{"formula": "Sc2B2AlN5", "sg": "R3m", "xc": "r²SCAN", "calculated band gap [eV]": 0.65}
{"formula": "Al2CO", "sg": "R-3m", "case": "under biaxial strain of +0.75% in the (10-10) plane", "xc": "PBE0", "calculated band gap [eV]": 2.37}
{"formula": "NaBaSF", "sg": "P4/nmm", "case": "ε_[001] = +3.6%, uniaxial", "xc": "r²SCAN", "remark": "without LO-TO splitting", "maximum zone-center phonon frequency (no LO-TO splitting) [cm-1]": 320}
{"formula": "PdCu2Sn4", "sg": "R-3m", "xc": "r²SCAN", "formation energy from the elements [eV per atom]": -0.10}
{"formula": "AgCuZnAl", "sg": "F-43m", "xc": "r²SCAN+rVV10", "calculated band gap [eV]": 0.00}
{"formula": "YRuGe3", "sg": "I4mm", "xc": "HSE", "atomic volume [Å3/atom]": 18.8}
{"formula": "HfZrRu2Sb2", "sg": "P-4m2", "case": "ε_[110] = +1.2%, uniaxial", "xc": "GGA-PBEsol", "density of states N(E) averaged over approximately E_F ± 0.2 eV [states/eV per atom]": 1.312, "strain energy per atom [meV per atom]": 1.357, "uniaxial stress (tension positive) [GPa]": 1.776}
{"formula": "Sc2SSe2", "sg": "Immm", "xc": "r²SCAN", "effective mass of electrons [mₑ]": 0.46}
{"formula": "Ga2BNAs2", "sg": "Cm", "xc": "GGA-PBEsol", "density of states N(E) averaged over approximately E_F ± 0.4 eV [states/eV per atom]": 0.121, "max. Γ phonon freq. (computed cell) [cm-1]": 631.2}
{"formula": "LaRuIrB2", "sg": "I-4m2", "xc": "PBEsol+DMFT", "largest long-lived d-shell local moment in the paramagnetic state [μ_B]": 0.000, "largest instantaneous d-electron local moment [μ_B]": 1.480, "quasiparticle mass enhancement 1/Z": 1.032}
{"formula": "SrZn2O3", "sg": "Immm", "xc": "GGA-PBEsol", "remark": "without LO-TO splitting", "maximum zone-center phonon frequency (no LO-TO splitting) [cm-1]": 584}
{"formula": "ZrIrPtZn", "sg": "I-4m2", "xc": "r²SCAN", "atomic volume [Å3/atom]": 15.9}
{"formula": "LaCo2Ge2", "sg": "I4/mmm", "xc": "HSEsol", "calculated band gap [eV]": 0.00}
{"formula": "SrP3", "sg": "C2/m", "xc": "HSE", "calculated band gap [eV]": 1.16}
{"formula": "NbAl", "sg": "Fd-3m", "xc": "r²SCAN", "ρ_calc [g/cm^3]": 5.966, "mean NN distance [Å]": 2.788, "cell parameter a [Å]": 6.439, "⟨d_NN⟩ (Nb site, 8-fold coordination) [Å]": 2.788}
{"formula": "LaYBi", "sg": "P4/nmm", "xc": "DFT-LDA", "density of states N(E) averaged over approximately E_F ± 0.4 eV [states/eV per atom]": 1.169}
{"formula": "Cs2Sb2STe2Se", "sg": "P1", "xc": "GGA-PBEsol", "atomic volume [Å3/atom]": 40.6}
{"formula": "Cu6MgAl", "sg": "Fm-3m", "case": "using the Pt6MgAl cell parameters", "xc": "HSE", "calculated band gap [eV]": 0.00}
{"formula": "MoTe2", "sg": "P-6m2", "xc": "HSE", "calculated smallest direct gap [eV]": 1.504, "expt.": "MoTe2 (P63/mmc): smallest direct gap = 1.06 eV (spectroscopic ellipsometry)"}
{"formula": "Si5CGe4", "sg": "I-4m2", "case": "under 12 GPa", "xc": "HSE", "calculated band gap [eV]": 0.00}
{"formula": "Cs2AcLaSe2S2", "sg": "P2/m", "xc": "HSE", "ρ_calc [g/cm^3]": 4.939, "mean NN distance [Å]": 3.142, "cell parameter a [Å]": 7.762, "lattice parameter b [Å]": 4.474, "unit-cell parameter c [Å]": 8.647, "conventional unit cell angle β [°]": 107.1}
{"formula": "HfV2Rh9", "sg": "P-3m1", "xc": "HISS", "density of states N(E) averaged over approximately E_F ± 0.4 eV [states/eV per atom]": 0.373, "mixing energy relative to VRh3 and HfRh3 in the Pm-3m structure [meV per atom]": 14.50}
{"formula": "Hf2ScCu3Al6", "sg": "C2/m", "xc": "r²SCAN+SOC", "formation energy from the elements [eV per atom]": -0.39}
{"formula": "Au2HPS4", "sg": "P1", "case": "under biaxial strain of +2% in the (001) plane", "xc": "HSE", "calculated band gap [eV]": 3.15}
{"formula": "Ca2La2AlGa3Si4", "sg": "Cm", "xc": "GGA-PBEsol", "bulk modulus B_0 [GPa]": 67}
{"formula": "Nb2InC", "sg": "R-3m", "xc": "r²SCAN", "bulk resistivity at room temperature [μΩ·cm]": 26.3}
{"formula": "BeZn4S4Te", "sg": "R3m", "xc": "HSE", "remark": "without LO-TO splitting", "maximum zone-center phonon frequency (no LO-TO splitting) [cm-1]": 601}
{"formula": "CdZn4O2Te3", "sg": "R3m", "xc": "GGA-PBEsol", "atomic volume [Å3/atom]": 21.9}
{"formula": "ScSbNi2O6", "sg": "R3", "case": "under biaxial strain of -1% in the (11-20) plane", "xc": "EV93", "remark": "not the ground state", "calculated band gap [eV]": 1.27}
{"formula": "PdNiF6", "sg": "R-3", "xc": "HSE", "calculated band gap [eV]": 3.14}
{"formula": "LiYSSe", "sg": "R3m", "xc": "MACE-MPA-0 (machine-learned potential)", "remark": "without LO-TO splitting", "maximum zone-center phonon frequency (no LO-TO splitting) [cm-1]": 292}
{"formula": "Tl2HgSiSe4", "sg": "I-42m", "case": "biaxially strained by +3% in the (100) plane, cell otherwise fixed", "xc": "r²SCAN", "remark": "without LO-TO splitting", "maximum zone-center phonon frequency (no LO-TO splitting) [cm-1]": 391}